First-principles data

Compound & Symmetry & Case & observed & Theory & Remark & Result \\
\hline
Bi2O2ClBr & P4mm & - & - & MACE-MPA-0 (machine-learned potential) & doubtful: it relaxed to a cell whose proportions differ from the given one's by over 8% & E$_{f}$ -1.37 eV atom⁻¹ \\
Au1 Ga4 Ru2 & I4/mmm, no. 139 & - & - & r2SCAN & - & cell volume per atom 15.7 A^3/atom \\
Al1 Ge1 O3 & P$\bar{3}$1m, no. 162 & external pressure of 2.5 GPa & - & r2SCAN & - & cell volume per atom 11.5 A^3/atom \\
Ag1 Mg1 Sn1 & F$\bar{4}$3m, no. 216 & - & - & BEEF-vdW & - & electronic density of states near the Fermi level (within about 0.2 eV) 0.359 states/eV per atom; average Fermi velocity 9.835 10⁵ m/s; direction-averaged ω$_{p}$ 6.586 eV; orientation-averaged ρλ product 12.01 10⁻¹⁶ Ω m² \\
Cu1 La1 Pb1 & P6$_{3}$mc, no. 186 & at the lattice parameters of LaAgPb & - & r2SCAN & without LO-TO splitting & highest phonon wavenumber at q = 0 (without LO–TO splitting) 130 cm^-1 \\
titanium nitride (TiN) & R3m, no. 160 & - & - & PBEsol & - & in-plane ρλ product 32.56 10⁻¹⁶ Ω m²; c-axis resistivity scaling figure of merit (ρ$_{0λ}$) 52.00 10⁻¹⁶ Ω m² \\
L12 HfPt3 & Pm-3m & -2.25% biaxial strain in the (001) plane & unstrained HfPt3 (P63/mmc): volume = 15.83 Å³/atom (diffraction) & HSE06 & - & cell volume per atom 15.6 A^3/atom \\
Bi1 Cs1 Li2 & Pmmn, no. 59 & - & - & HSE06 & - & E$_{f}$ -0.58 eV atom⁻¹ \\
Cs2 H6 K1 N3 & Cm, no. 8 & - & - & LDA & doubtful: it includes the strain energy of another functional's geometry & enthalpy of mixing ΔH$_{mix}$ from the Cm end members CsH$_{2}$N and KH$_{2}$N 2.020 meV atom⁻¹ \\
B1 Ga4 P5 & R3m, no. 160 & - & - & HSE06 & - & cell volume per atom 18.6 A^3/atom \\
Ca1 Cl1 In1 S1 & R3m, no. 160 & - & - & HSE06 & - & computed bandgap energy 2.94 eV \\
Ag1 Al2 Pt1 Ti2 & P$\bar{6}$m2, no. 187 & - & - & r2SCAN & - & cell volume per atom 15.8 A^3/atom \\